Calculated properties

| Crystal | Symmetry | Functional | Result | lab value |
|---|---|---|---|---|
| SrZnO2 | Pnma | HSE06 hybrid DFT | calculated band gap 3.9 eV | SrZnO2 (Pnma): band gap 3.95 eV (nanostructure, optical absorption edge) |
| MgLa2Al | P4/mmm | MACE-MPA-0 (machine-learned potential) | formation energy per atom -0.2 eV atom⁻¹ | - |